Calculated properties

At the r2SCAN+rVV10 level, Ag2TiNbS4 (space group P3) shows a calculated band gap of 0.00 eV.
According to HSE06, lithium metasilicate (space group Cmc21) has a calculated band gap of 7.18 eV.
At the r2SCAN+rVV10 level, Pd5As3 (space group Pmm2) shows a calculated band gap of 0.00 eV. In experiments on Pd5As3 (phase not stated), the band gap is 0 eV (a metal, no gap).
According to r2SCAN+U, Fe3Mo5O12 (space group P1) has a calculated band gap of 1.30 eV.
At the r2SCAN level, Ti7Rb6Te14 (space group R3) shows a calculated band gap of 0.17 eV.
According to r2SCAN, NiB8 (space group C2/m) has a calculated band gap of 0.00 eV.
At the an optimally tuned hybrid with spin-orbit coupling level, CsCuHfS3 (space group Cmcm) shows a calculated band gap of 2.06 eV. Experimentally, it has a band gap of 1.7 eV (powder, diffuse reflectance).
According to HSE06, Cs3SiTe3 (space group C2/m) has a calculated band gap of 2.48 eV.